Calculated properties

When the SrAlGe(11$\bar{2}$0) surface (P$\bar{6}$m2) (10.7 Å thick film) is calculated with PBEsol+SOC, the work function Φ is 3.7 eV.
We ran PBE on a sheet of HfSSe (P-3m1) (2 layers) (remark: doubtful) and found that its VBM depth below vacuum is 6.0 eV.
We ran LDA on the In$_{3}$NAs$_{2}$(11$\bar{2}$0) surface (P3m1) (8.0 Å thick film) and found that its VBM depth below vacuum is 5.2 eV.
Experimentally, LaGaO3 (R-3c) has a volume of 11.91 Å³/atom (diffraction). When rhombohedral LaGaO3 (R-3c) is calculated with SevenNet-l3i5 (machine-learned potential), the atomic volume is 12 Å^3/atom.
We ran PBE on the (010) surface of M'-LuTaO4 (P2/c) (16.2 Å film) and found that its VBM depth below vacuum is 7.7 eV.
We ran r²SCAN on CdSnSi2O6 (C2/c) and found that its calculated widest band gap in the vicinity of the Fermi level is 3.413 eV and its calculated E$_{gap}$ (HOMO-LUMO) is 3.413 eV.
When the Ge$_{2}$Si(100) surface (I$\bar{4}$m2) (film thickness: 4.0 Å, termination: H) is calculated with PBE, the nucleus-to-nucleus film thickness excluding hydrogen atoms is 1.967 angstrom and the shortest distance between non-H atoms is 2.401 angstrom.
When an indium atom occupying a palladium lattice site in PdNi (R$\bar{3}$m) (25% In substitution) is calculated with PBEsol, the unit cell dimension a is 2.682 angstrom, the c lattice constant is 12.71 angstrom, the mean dopant–neighbour distance over the 12 closest atoms is 2.653 angstrom and the relative change in volume per atom is 3.944 %.
We ran PBEsol on La$_{2}$Pd$_{4}$Zn$_{3}$Ge$_{3}$ (P6/mmm) and found that its unit cell dimension a is 5.393 angstrom, its c lattice constant is 8.565 angstrom, its ρ is 8.602 g/cc, its average nearest-neighbor distance ⟨d$_{NN}$⟩ is 2.713 angstrom and its mean Pd–neighbor distance (6 nearest neighbors) is 2.648 angstrom.
When CdZnCl$_{4}$ (C2/m) is calculated with PBE+D3(BJ), the atomic volume is 23 Å^3/atom.
When Mo$_{2}$Re (Fmmm) is calculated with PBEsol, the unit cell dimension a is 3.103 angstrom, the lattice parameter b is 4.410 angstrom, the c lattice constant is 13.24 angstrom, the ρ is 13.87 g/cc, the average nearest-neighbor distance ⟨d$_{NN}$⟩ is 2.690 angstrom and the shortest nearest-neighbor distance is 2.690 angstrom.
We ran r²SCAN on the Ti$_{2}$IrNiGe$_{2}$(100) surface (Pmn2$_{1}$) (3.9 Å thick film) and found that its surface formation energy is 1.9 J/m2.